Computed values

Q: What does HSE give for LiAlSe2 (Pna21)?
A: The calculated band gap is 4.17 eV.
As measured, it has a band gap of 3.6 eV (powder, optical band gap).

Q: What does r²SCAN give for Li2Al5H (I4mm, No. 107)?
A: The crystallographic density D_x is 2.11 g/cm³, the cohesive energy is 3.02 eV atom⁻¹ and the DOS(E_F) is 0.245 per eV per atom.

Q: What does r²SCAN give for NaTl(IO3)2 (R3, No. 146)?
A: The atomic volume is 17.5 Å^3/atom.

Q: What does r²SCAN+U give for Li3CrF6 (Pna21, No. 33) (remark: the magnetic order is undecided)?
A: The maximum local magnetic moment is 2.40 μB, the J_s is 0.00 T and the energy advantage of parallel spin alignment over the best alternative arrangement is 0.0 meV per magnetic atom.

Q: What does PBEsol, at 300 K with vibrations give for OsPdP6 (C2/m, No. 12)?
A: The V(300 K) from PBEsol including phonons is 16.40 Å^3/atom.

Q: What does r²SCAN give for KTlTe3 (P1, No. 1)?
A: The crystallographic density D_x is 5.50 g/cm³, the energy relative to competing phases is 32 meV atom⁻¹ and the cohesive energy is 2.47 eV atom⁻¹.

Q: What does r²SCAN+rVV10 give for Rb2SnBr6 (P-3m1)?
A: The atomic volume is 33.2 Å^3/atom.

Task: estimate the r²SCAN+rVV10 result for TeSeO4 (P21, No. 4).
Answer: lowest optical phonon frequency at Γ 40 cm^-1, highest zone-centre phonon wavenumber with the longitudinal-optical (LO) correction 937 cm^-1 and smallest principal static dielectric constant 20.92